{"formula": "V6C5", "sg": "P3112", "xc": "r²SCAN", "net moment [μB/atom]": 0.0}
{"formula": "hcp Dy", "sg": "P63/mmc", "xc": "r²SCAN", "remark": "4f moments left out; the magnetic order is undecided", "net moment [μB/atom]": 0.6, "measured": "saturation moment per atom 10.33 μB (low-temperature saturation magnetization)"}
{"formula": "Sr2SnSe4", "sg": "Ama2", "xc": "r2SCAN+rVV10", "net moment [μB/atom]": 0.0}
{"formula": "ordered Ba0.5Sr0.5O2", "sg": "C2/m", "xc": "r²SCAN", "net moment [μB/atom]": 0.0}
{"formula": "Er5CuS4", "sg": "I4/m", "xc": "r2SCAN+rVV10", "remark": "4f moments left out", "net moment [μB/atom]": 0.0}
{"formula": "Au2HgIn2Sn", "sg": "R3m", "xc": "r²SCAN", "net moment [μB/atom]": 0.0}
{"formula": "Mg2Mo3O8", "sg": "P63mc", "xc": "r2SCANh", "net moment [μB/atom]": 0.0}
{"formula": "Co(C6H6O2N4S)2(NO3)2", "sg": "P-1", "xc": "r²SCAN", "remark": "the magnetic order is undecided", "net moment [μB/atom]": 0.1}
{"formula": "ZnMo2O7", "sg": "P21", "xc": "r²SCAN", "net moment [μB/atom]": 0.0}
{"formula": "BaCaZr2O6", "sg": "I4mm", "xc": "r2SCAN+rVV10", "net moment [μB/atom]": 0.0}
{"formula": "ordered CdTe0.5S0.5", "sg": "I-42d", "xc": "r2SCAN+rVV10", "net moment [μB/atom]": 0.0}
{"formula": "NaInW2O8", "sg": "P2/c", "xc": "r²SCAN", "net moment [μB/atom]": 0.0}